At the r²SCAN level, SnRh2Na2O6 (C2/m) shows a volume of 12.2 Å³/atom.
According to r²SCAN, SnZn4Pt3Sr2 (P-4m2) has a volume of 20.3 Å³/atom.
At the r²SCAN level, AlW2V5 (I4/mmm) shows a volume of 14.1 Å³/atom.
According to r2SCAN+rVV10, RbKGeI4 (I4mm) has a volume of 42.8 Å³/atom.
According to r²SCAN, MgZr3N (Pm-3m) has a volume of 18.4 Å³/atom.
At the r²SCAN level, Ga2Ag5 (C2/c) shows a volume of 16.9 Å³/atom.
At the r²SCAN level, Y2TbSmN4 (P2/m) shows a volume of 15.1 Å³/atom.
According to r²SCAN, URh2Ge2 (P4/nmm) has a volume of 17.8 Å³/atom.
Experiment gives C5H16Cl2MgO9P2 (P-1) a volume of 10.32 Å³/atom (120 K, diffraction). According to r2SCAN+rVV10, C5H16Cl2MgO9P2 (P-1) has a volume of 9.9 Å³/atom.
At the r²SCAN level, Zn3Au2Ir (Cmmm) shows a volume of 14.9 Å³/atom.
According to r2SCAN+rVV10, C12H11N3O4 (P21) has a volume of 9.3 Å³/atom.
At the r2SCAN+U level, YbUSi2O7 (C2) shows a volume of 13.6 Å³/atom.
At the r²SCAN level, Ag2CeTeO6 (R-3) shows a volume of 13.3 Å³/atom.
At the r²SCAN level, Ag3PF6Cl2 (C2/m) shows a volume of 16.5 Å³/atom.
According to r2SCAN+rVV10, CrZnCs2S4 (Fddd) has a volume of 29.4 Å³/atom.
At the r²SCAN level, ReSr2O3N (Cmcm) shows a volume of 13.9 Å³/atom.